YTaCu2Si4 (space group P4mm) by PBEsol -> calculated band gap 0.00 eV
Nb3MoS8 (space group P-6m2) by vdW-DF-cx -> formation energy -1.23 eV/atom
TiMoAlC (space group No. 164), external pressure of 6 GPa by PBE -> calculated band gap 0.00 eV
Co3NiSi4 (space group No. 146), -1.5% uniaxial deformation along [1-100] by PW91 -> density of states within about 0.2 eV of the Fermi level 0.392 states/eV per atom
Hf3CN2 (space group No. 12), C2/m-type order, 44% pairs of dissimilar atoms by rSCAN -> density of states within about 0.4 eV of the Fermi level 0.236 states/eV per atom
TiO2(B) (space group C2/m), +1% uniaxial strain along [010] by PET-OMAD-S (machine-learned potential) -> energy relative to the unstrained cell 0.790 meV/atom, uniaxial stress, positive in tension 2.179 GPa
SnSi2O6 (space group C2), +5.4% shear strain between [001] and [010] by PET-OMAD-S (machine-learned potential) -> energy relative to the unstrained cell 3.057 meV/atom, shear stress 1.243 GPa
Al4P2AsSb (space group P-42m) by LDA (remark: without LO-TO splitting) -> highest zone-center phonon 403 cm-1
NbSbO5 (space group No. 9) by SevenNet-l3i5 (machine-learned potential) -> bulk modulus 114 GPa
ZnSnPAs (space group Pmm2), +1% uniaxial strain along [010], other dimensions held by PBEsol -> calculated band gap 0.00 eV
BiSbSe2Te (space group No. 160), (0001) plane strained biaxially by +1.5% by PBE+D3(BJ) -> lattice constant a 4.234 Å, lattice constant c 28.27 Å, density 6.995 g/cm³, mean distance to the nearest neighbour 2.920 Å, shortest distance from Sb to its first shell of neighbours 2.838 Å, longest distance from Sb to its first shell of neighbours 3.152 Å [measured: unstrained BiSbSe2Te (R3m): a = 4.16, c = 29.41 Å (powder XRD of crushed crystals)]
ScRuGe2 (space group No. 225) by SevenNet-0 (machine-learned potential) (remark: without LO-TO splitting) -> highest zone-center phonon 195 cm-1
alpha-Fe by LDA -> volume 10.4 Å³/atom [measured: volume 11.64 Å³/atom (10 K, diffraction)]
CaTl2Si2 (space group No. 99), (110) biaxial strain, ε∥ = +1%, ε⊥ = 0 by PBEsol -> energy relative to the unstrained cell 1.385 meV/atom, mean in-plane stress, positive in tension 0.779 GPa
Cu2NiAl (space group No. 225), external pressure of 6 GPa by SevenNet-l3i5 (machine-learned potential) (remark: without LO-TO splitting) -> highest zone-center phonon 320 cm-1
OsTcO6 (space group P4/mmm), at 8 GPa by PBEsol -> lattice constant a 5.213 Å, lattice constant c 3.680 Å, density 6.376 g/cm³, mean distance to the nearest neighbour 1.840 Å, shortest distance from Os to its first shell of neighbours 1.840 Å, change in volume -3.026 %
InBCO, sheet by SevenNet-l3i5 (machine-learned potential) (remark: without LO-TO splitting) -> highest zone-center phonon 782 cm-1
Ga3Al3N5As (space group Cm) by PBE -> density of states within about 0.4 eV of the Fermi level 0.047 states/eV per atom
Cd4ZnHgTe6 (space group No. 6), +0.75% uniaxial deformation along [010] by r²SCAN+D3(BJ) -> hole mass (harmonic mean over directions) 0.192 m_e
alpha-quartz SiO2 (space group P3121), +2.4% biaxial strain in the (0001) plane by PW91 -> calculated smallest direct gap 5.953 eV [measured: unstrained SiO2 (P42/mnm): optical gap 8.75 eV (single crystal, 290 K, optical absorption threshold)]
Sc2Ge2S5 (space group No. 164) by LDA -> hole mass (harmonic mean over directions) 0.465 m_e, shear modulus (Hill average) 30.68 GPa, Young's modulus (Hill average) 77.46 GPa, elastic constant C11 128.9 GPa, elastic constant C12 34.76 GPa
InFe3O6 (space group No. 146), (0001) plane strained biaxially by +1% by SevenNet-l3i5 (machine-learned potential) -> volume 11.3 Å³/atom
Co6HfSiGe5 (space group No. 183) by PBEsol -> density of states within about 0.4 eV of the Fermi level 0.669 states/eV per atom
Zr3TiO8 (space group I-42m) by PBEsol (remark: doubtful) -> lattice constant c 10.38 Å
Nb2Si3C5 (space group No. 160) by revTPSS -> density of states within about 0.2 eV of the Fermi level 0.356 states/eV per atom
nickeline (NiAs) by LDA -> density of states within about 0.2 eV of the Fermi level 0.605 states/eV per atom, mean Fermi velocity 5.248 10⁵ m/s
Zr5CuPb3 (space group No. 193), (10-10) plane strained biaxially by +1% by PBE -> lattice constant c 6.015 Å, density 9.395 g/cm³, mean distance to the nearest neighbour 2.874 Å, shortest distance from Pb to its first shell of neighbours 2.983 Å, longest distance from Pb to its first shell of neighbours 3.749 Å, strain normal to the (10-10) plane -0.626 %
Ta2Nb3C2N3 (space group No. 38), (001) plane strained biaxially by +1% by PET-MAD-S 1.6 (machine-learned potential) -> volume 11.3 Å³/atom
WNbCo6 (space group P4/mmm), +3.6% biaxial strain in the (001) plane, other dimensions held by PET-MAD-S 1.6 (machine-learned potential) -> energy relative to the unstrained cell 48.58 meV/atom, mean in-plane stress, positive in tension 17.57 GPa
Eu3GaO (space group No. 221) by PW91 (remark: doubtful) -> density of states within about 0.2 eV of the Fermi level 0.549 states/eV per atom, spin polarisation near the Fermi level -49.74 %
alpha-Ti by PBE -> density of states within about 0.2 eV of the Fermi level 1.101 states/eV per atom, mean Fermi velocity 2.510 10⁵ m/s
HfTiV2O8 (space group No. 6), (010) plane strained biaxially by +2.4% by PBEsol -> lattice constant a 6.165 Å, lattice constant b 3.710 Å, lattice constant c 9.135 Å, density 3.626 g/cm³, mean distance to the nearest neighbour 1.835 Å, shortest distance from O to its first shell of neighbours 1.718 Å